DFT results

When orthorhombic BaSi2 (Pnma) (-3% uniaxial strain parallel to [010]) is calculated with CAM-B3LYP, the calculated smallest direct gap is 4.289 eV. In the lab, BaSi2 (Pnma) shows a smallest direct gap of 1.39 eV (film, 500 nm, 295 K, direct absorption edge from photocurrent spectrum).
We ran r2SCAN0 on Ga3AlAs3Sb (Amm2) (remark: doubtful: differences from other cells or methods may come from unequal k-meshes, smearings or other settings) and found that its calculated smallest direct gap is 1.902 eV.
We ran GW (G0W0 from r2SCAN) on SnGe2Te6 (C2/c) and found that its calculated smallest direct gap is 1.446 eV.
When Sr3SeTe2 (Immm) is calculated with rMGGAC, the calculated smallest direct gap is 3.070 eV.
We ran hybrid DFT (HSE06) on AgCu2PS4 (Pmn21) (-1.6% biaxial strain in the (001) plane) and found that its calculated smallest direct gap is 2.662 eV.
We ran HSEsol on BeZn2S2Se (P3m1) and found that its calculated smallest direct gap is 3.017 eV.
We ran GLLB-SC on cubic Hf3N4 (-1.5% uniaxial strain parallel to [110]) and found that its calculated smallest direct gap is 2.228 eV. In the lab, unstrained Hf3N4 (cubic Th3P4 type, I-43d) shows a band gap of 1.8 eV (nearly direct; spectroscopy combined with theory, soft X-ray spectroscopy).
We ran hybrid DFT (HSE06) on Ca2ScTaO6 (P4/mmm) and found that its calculated smallest direct gap is 4.542 eV.